First-principles data

ThS3 [P21/m] was studied in HSEsol, where its calculated band gap E_g equals 2.8 eV.
Within r²SCAN, the (001) surface of LiAgF4 [P21/c] (8.1 Å film) is found to have a calculated band gap E_g of 1.5 eV.
Within PW91, orthorhombic Ta3MoWC5 [Imm2, No. 44] is found to have a calculated band gap E_g of 0.0 eV.
In2SeS [R3m] was studied in RPBE+D3, where its calculated band gap E_g equals 0.6 eV.
alpha-SnO [P4/nmm] was studied in DFT-LDA (remark: doubtful: so small a gap may close between the k-points), where its calculated band gap E_g equals 0.0 eV. When it is measured, the band gap is 0.7 eV.
Within GGA-PBE, the (11-20) surface of InGaBi2 [P3m1] (6.9 Å film) is found to have a calculated band gap E_g of 0.3 eV.
Within DFT-LDA, the (010) orthorhombic CaSn surface [Cmcm, No. 63] (22.9 Å thick layer) is found to have a calculated band gap E_g of 0.0 eV.
monoclinic Ti2CoCu [P2_1/m, No. 11] was studied in r²SCAN, where its calculated band gap E_g equals 0.0 eV.
Within GGA-PBE, rhombohedral Ag2ClBr [R-3m, No. 166] is found to have a calculated band gap E_g of 0.8 eV.
A two-dimensional (2D) nanosheet of orthorhombic SiP2 [Pbam, No. 55] (N = 2 layers) was studied in vdW-DF2, where its calculated band gap E_g equals 1.3 eV. In experiments on bulk SiP2 (Pbam), the optical gap is 1.89 eV (300 K, optical absorption).
Within HSE06@PBE, the (110) ZB InP surface (4.2 Å thick layer) is found to have a calculated band gap E_g of 2.4 eV. In the lab, bulk InP (F-43m) shows a band gap of 1.34 eV (298 K).
Within PBEsol+D3(BJ), a two-dimensional (2D) nanosheet of monoclinic Sb2S3 [C2/m, No. 12] (1 ML) is found to have a calculated band gap E_g of 1.3 eV. As measured, bulk Sb2S3 (orthorhombic stibnite, Pnma) has a band gap of 1.7 eV (single crystal, optical absorption).
Within PBE+D3, monoclinic In2Al3As2P3 [Cm, No. 8] is found to have a calculated band gap E_g of 1.1 eV.
In2Al2SiO8 [C2/m] was studied in PBE+D3, where its calculated band gap E_g equals 1.8 eV.
The (001) surface of ScAlO3 [C2/m] (5.8 Å film) was studied in GGA-PBEsol, where its calculated band gap E_g equals 3.3 eV.
Within GGA-PBEsol, the (001) tetragonal ScInN2 surface [I4_1/amd, No. 141] (4.5 Å thick layer) (remark: doubtful: the gap is so narrow that the bands may be crossed or inverted) is found to have a calculated band gap E_g of 0.0 eV.